DFT results

Ni2SnSb (11-20) surface (space group P-6m2, hexagonal), 3.9 Å thick film by DFT-HSE06 → computed VBM–CBM gap 0.00 eV
Mn2FeGa (110) surface (space group Fm-3m, cubic), 6.1 Å thick film by DFT-HSE06 → computed VBM–CBM gap 0.00 eV
Mg3SnSe4 (100) surface (space group I-42m, tetragonal), 6.1 Å thick film by DFT-HSE06 → computed VBM–CBM gap 1.78 eV
HfAlC2 (space group P4/mmm, tetragonal) by HISS → computed VBM–CBM gap 0.00 eV
RbMgIrCl6 (11-20) surface (space group P312, trigonal), 9.4 Å thick film by HSEsol+SOC → computed VBM–CBM gap 2.31 eV
ordered CdSe0.2Te0.8 (space group I-4m2, tetragonal) by HSE03 → computed VBM–CBM gap 1.20 eV [measured: CdSe0.2Te0.8 (alloy, F-43m): band gap = 1.43 eV (photoluminescence)]
ordered ZrIn0.5Al0.5 (100) surface (space group I-4m2, tetragonal), 4.1 Å thick film by DFT-HSE06 → computed VBM–CBM gap 0.00 eV
Ta3V2Mo3 (space group Immm), (010) surface, 6.7 Å film by r2SCAN+SOC → computed VBM–CBM gap 0.00 eV